crystal	symmetry	case	functional	calculated minimum direct band gap [eV]	expt.
SrS2 (strontium disulfide)	Immm	using the BaS2 cell parameters	PBEsol+D3(BJ)	1.636	-
cubic strontium chloride	-	(001) biaxial strain, ε∥ = -4.5%, ε⊥ = 0	HSE06@PBE	6.622	unstrained SrCl2 (Fm-3m): band gap 7.5 eV (Cl K and L2)